Computed values

Formula & Symmetry & Case & Functional & Remark & Result & experiment \\
\hline
InGa3Al2N6 & P3m1 & - & HSE06@PBE & - & theoretical electronic band gap 2.16 eV & - \\
W-Cu-Al compound W2CuAl5 & P4/mmm & +1.6% uniaxial strain along [100], other dimensions held & GGA-PBEsol & - & theoretical electronic band gap 0.00 eV & - \\
laffittite (AgHgAsS3) & - & -1.5% biaxial strain in the (001) plane & r²SCAN & - & electron effective mass 0.78 m0 & - \\
rock-salt zirconium mononitride & - & - & r²SCAN & - & volume 12.1 Å3/atom & volume 11.99 Å³/atom (diffraction) \\
Ga2Al2GeO8 & C2/m & - & PET-MAD-S 1.6 (machine-learned potential) & - & volume 10.3 Å3/atom & - \\
Ba2TiRuO6 & P4/mmm & -0.5% biaxial strain in the (001) plane & GGA-PBEsol & doubtful & net magnetization 0.06 μ_B/atom & - \\
simple cubic bismuth & - & - & r2SCAN+D4 & - & D(E) averaged from about 0.2 eV below to about 0.2 eV above E_F 0.509 states/eV per atom; mean Fermi velocity ⟨v_F⟩ 17.92 10⁵ m/s & - \\
CuAu-I ordered InGaAs2 & - & -0.8% biaxial strain in the (001) plane & GGA-PBEsol & - & theoretical electronic band gap 0.00 eV & unstrained Ga0.5In0.5As (alloy, F-43m): band gap 0.75 eV \\
magnesium zinc oxide MgZn5O6 & P3m1 & -1% biaxial strain in the (0001) plane & PET-OMat-S (machine-learned potential) & - & strain energy 1.582 meV/atom; average in-plane stress (σ_xx + σ_yy)/2 (tensile > 0) -2.053 GPa & - \\
rock-salt VC & Fm-3m & - & PW91 & - & D(E) averaged from about 0.2 eV below to about 0.2 eV above E_F 0.550 states/eV per atom; mean Fermi velocity ⟨v_F⟩ 4.751 10⁵ m/s & - \\
Zn2SSe & P3m1 & - & GW (G₀W₀@PBEsol) & - & theoretical electronic band gap 2.23 eV & - \\
lanthanum aluminum germanide & I41md & - & GGA-PBE & - & ΔE_f -0.72 eV atom⁻¹ & - \\
zinc-blende GaSb & F-43m & - & PBE+D3 & without LO-TO splitting & highest Γ-point phonon frequency 221 cm⁻¹ & highest zone-centre phonon 226 cm⁻¹ (by Raman scattering, on a bulk sample) \\
BST50 & Fm-3m & at 7.5 GPa & r²SCAN & - & theoretical electronic band gap 2.21 eV & Ba0.5Sr0.5TiO3 (alloy, Pm-3m): optical gap 3.05 eV (film, spin-coated at 5500 rpm on Si(100), annealed 850 C, reflectance Tauc plot) \\
chromium aluminum tin carbide Cr4AlSnC2 & P-6m2 & - & LDA & doubtful: it includes the strain energy of another functional's geometry & ΔE_f -0.06 eV atom⁻¹ & - \\
NiCoF2Cl2 & Cmmm & - & LDA & - & net magnetization 0.17 μ_B/atom & - \\
L12 Pd3Pt & Pm-3m & - & PET-OMAD-S (machine-learned potential) & - & polycrystalline P-wave velocity 4.442 km/s; speed of sound (shear waves, polycrystal) 1.867 km/s; Debye temperature (elastic) 257.1 K & - \\
LiCa3MgB3N6 & R-3m & +3.6% biaxial strain in the (0001) plane & BLYP & - & volume 13.4 Å3/atom & - \\
FeSi-type chromium monosilicide & - & +3% biaxial strain in the (001) plane & PET-OMAD-S (machine-learned potential) & - & volume 12.1 Å3/atom & unstrained CrSi (P213): volume 12.33 Å³/atom (diffraction) \\
zirconium chromium nitride ZrCrN2 & P-6m2 & - & MACE-MPA-0 (machine-learned potential) & - & softest optical mode frequency at q = 0 (negative if unstable) 169.5 cm⁻¹ & - \\
zirconium titanium silicide ZrTiSi2 & Pmc21 & +1% uniaxial strain along [001] & r²SCAN & - & volume 16.4 Å3/atom & - \\
CaCr4S8 & R-3m & spins alternating (10-10) planes & GGA-PBE & - & D(E) averaged from about 0.4 eV below to about 0.4 eV above E_F 0.478 states/eV per atom; maximum spin magnetic moment on a single atom 2.444 μB & - \\
VWCN & R3m & +2% uniaxial strain along [0001], other dimensions held & PW91 & - & D(E) averaged from about 0.2 eV below to about 0.2 eV above E_F 0.450 states/eV per atom; mean Fermi velocity ⟨v_F⟩ 4.373 10⁵ m/s; strain energy 4.635 meV/atom; uniaxial stress σ (positive in tension) 7.396 GPa & - \\
Ag-Al compound AgAl & P-6m2 & -1% biaxial strain in the (0001) plane & GGA-PBE & - & D(E) averaged from about 0.2 eV below to about 0.2 eV above E_F 0.232 states/eV per atom; mean Fermi velocity ⟨v_F⟩ 10.04 10⁵ m/s & - \\